Computed values

Task: estimate the r²SCAN result for LaPb2TaO6 [Pmm2].
Answer: formation energy from the elements -2.44 eV/atom

Task: estimate the RPBE result for ZrTaV2Si4 [Pmmm] (remark: doubtful: it includes the strain energy of another functional's geometry).
Answer: formation energy from the elements -0.26 eV/atom

Task: estimate the PET-MAD-S 1.6 (machine-learned potential) result for GaP2N3 [Cmcm] (remark: doubtful: it includes the strain energy of another functional's geometry).
Answer: formation energy from the elements 0.28 eV/atom

Task: estimate the LDA result for PdCoSi2 [No. 11].
Answer: formation energy from the elements -0.66 eV/atom

Q: What does GGA-PBE give for Y4P2Te3 [No. 215]?
A: The formation energy from the elements is -0.82 eV/atom.

Task: estimate the GGA-PBE result for MgCd2O3 [No. 44].
Answer: formation energy from the elements -1.54 eV/atom

Task: estimate the GGA-PBEsol result for CoIr [No. 164].
Answer: formation energy from the elements 0.07 eV/atom

Q: What does PBE+U give for Ni6GeO8 [No. 186]?
A: The formation energy from the elements is -0.94 eV/atom.

Task: estimate the LDA result for VCuI2H [No. 10] (remark: doubtful: it includes the strain energy of another functional's geometry).
Answer: formation energy from the elements 0.00 eV/atom

Q: What does r²SCAN give for HfZr3W2N6 [No. 164] (remark: doubtful: it includes the strain energy of another functional's geometry)?
A: The formation energy from the elements is -1.09 eV/atom.

Q: What does r²SCAN give for Mg2BiCl [No. 160] (remark: doubtful: it includes the strain energy of another functional's geometry)?
A: The formation energy from the elements is -0.69 eV/atom.

Q: What does GGA-PBEsol give for RhIrAl2 [No. 123]?
A: The formation energy from the elements is -0.99 eV/atom.

Task: estimate the MACE-MPA-0 (machine-learned potential) result for HfO2 [P-3m1] (remark: doubtful: it includes the strain energy of another functional's geometry).
Answer: formation energy from the elements -3.52 eV/atom
Experiment gives HfO2 (monoclinic, P21/c) a formation enthalpy of -1144.7 kJ/mol (298 K).

Task: estimate the MACE-MPA-0 (machine-learned potential) result for AlB2-type MgB2 [No. 191].
Answer: formation energy from the elements -0.14 eV/atom
In experiments on it, the formation enthalpy is -55.66 kJ/mol (calorimetry).

Q: What does GGA-PBE give for IrCu3Al8 [No. 5] (remark: doubtful: it includes the strain energy of another functional's geometry)?
A: The formation energy from the elements is -0.29 eV/atom.

Q: What does r²SCAN give for MgO [No. 225]?
A: The formation energy from the elements is -3.04 eV/atom.
When MgO (Fm-3m) is measured, the formation enthalpy is -601.6 kJ/mol (298 K, microcrystal).

Task: estimate the PET-OMat-S (machine-learned potential) result for In4NPAs2 [No. 8].
Answer: formation energy from the elements -0.07 eV/atom

Q: What does GGA-PBEsol give for WHfS4 [No. 82]?
A: The formation energy from the elements is -0.70 eV/atom.

Task: estimate the GGA-PBEsol result for BiRuO3 [No. 161].
Answer: formation energy from the elements -0.99 eV/atom

Task: estimate the PET-OMAD-S (machine-learned potential) result for KZn4As3 [No. 123].
Answer: formation energy from the elements -0.26 eV/atom

Task: estimate the GGA-PBE result for SnSi2O6 [No. 21] (remark: doubtful: it includes the strain energy of another functional's geometry).
Answer: formation energy from the elements -2.26 eV/atom

Task: estimate the MACE-MPA-0 (machine-learned potential) result for Ti2GeO [No. 65] (remark: doubtful: it relaxed to a cell whose proportions differ from the given one's by over 8%).
Answer: formation energy from the elements -1.20 eV/atom

Q: What does LDA give for Zr3TiO8 [No. 25]?
A: The formation energy from the elements is -3.72 eV/atom.

Q: What does GGA-PBE give for Sr3HfTi2O9 [P4/mmm] (remark: doubtful: it includes the strain energy of another functional's geometry)?
A: The formation energy from the elements is -3.15 eV/atom.